{"compound": "rock-salt ScS", "space_group": "Fm-3m", "system": "+4.5% biaxial strain in the (111) plane", "experimental value": "unstrained ScS (Fm-3m): volume 17.23 Å³/atom (diffraction)", "method": "GGA-PBEsol", "average volume per atom [Å^3/atom]": 18}
{"compound": "Al2As5B2In4Sb3", "space_group": "Amm2, No. 38", "system": "strained +3.38% in shear between [100] and [010]", "method": "LDA", "strain energy per atom [meV atom⁻¹]": 1.837, "shear stress τ [GPa]": 0.725}
{"compound": "Cu2HgSe4Si", "space_group": "I-4, No. 82", "method": "HSE", "computed energy gap [eV]": 1.1}
{"compound": "GePdRuSi", "space_group": "Pmn2_1, No. 31", "method": "GGA-PBE", "ρ_calc [g/cc]": 8.582, "avg. NN distance rNN [Å]": 2.459, "lattice parameter a [Å]": 3.180, "unit-cell edge length b [Å]": 5.728, "unit-cell parameter c [Å]": 6.548, "mean bond length between the Ru site and its 10 nearest neighbours [Å]": 2.711}
{"compound": "Pd3Bi2Se2", "space_group": "C2/m", "system": "+3% biaxial strain in the (010) plane", "method": "GGA-PBEsol", "longest Bi bond length in the first coordination shell [Å]": 3.085, "εzz (z normal to the (010) plane) [%]": -2.651}
{"compound": "CoCuNi2", "space_group": "P2/m, No. 10", "method": "MACE-MPA-0 (machine-learned potential)", "remark": "without LO-TO splitting", "highest optical phonon frequency at Γ [cm^-1]": 278}
{"compound": "ordered PbS0.5Se0.5", "space_group": "R-3m, No. 166", "system": "starting from the monoclinic Cm structure", "method": "r²SCAN", "average volume per atom [Å^3/atom]": 28}
{"compound": "K2SrNiN6O12", "space_group": "Fm-3", "system": "at 3 GPa", "method": "BLYP", "magnetization M [Bohr magnetons per atom]": 0.1}
{"compound": "ZrGeO4 (zirconium germanate)", "space_group": "I-4m2, No. 119", "method": "HSE", "computed lowest direct bandgap [eV]": 4.800}
{"compound": "PtSe4Ti", "space_group": "P2/m, No. 10", "method": "r2SCAN+D3(BJ)", "lattice parameter a [Å]": 5.919, "unit-cell edge length b [Å]": 3.641, "unit-cell parameter c [Å]": 6.104, "ρ_calc [g/cc]": 7.056, "avg. NN distance rNN [Å]": 2.530, "lattice angle β of the conventional cell [degrees]": 91.26}
{"compound": "Al3N4Y", "space_group": "Cmmm, No. 65", "method": "GGA-PBE", "remark": "doubtful", "static εr": 55}
{"compound": "PbO (lead(II) oxide)", "system": "2D slab", "method": "LDA", "electron affinity χ [eV]": 2.7}
{"compound": "ordered W0.5Mo0.5Te2", "space_group": "P-6m2, No. 187", "method": "SCAN", "remark": "doubtful: it includes the strain energy of another functional's geometry", "formation energy from the elements [eV per atom]": -0.1}
{"compound": "B3Ga2N6Sc", "space_group": "P3m1, No. 156", "method": "GGA-PBE", "lattice parameter a [Å]": 2.933, "unit-cell parameter c [Å]": 14.81, "ρ_calc [g/cc]": 4.529, "avg. NN distance rNN [Å]": 1.704}
{"compound": "In6PNAs4", "space_group": "Pmm2", "method": "GGA-PBEsol", "average volume per atom [Å^3/atom]": 25}
{"compound": "Mo2NbP4Ta", "space_group": "P3m1, No. 156", "system": "strained +3.6% in shear between [1-100] and [0001]", "method": "GGA-PBEsol", "electronic density of states near the Fermi level (within about 0.2 eV) [states/eV per atom]": 0.437, "strain energy per atom [meV atom⁻¹]": 11.76, "shear stress τ [GPa]": 6.956}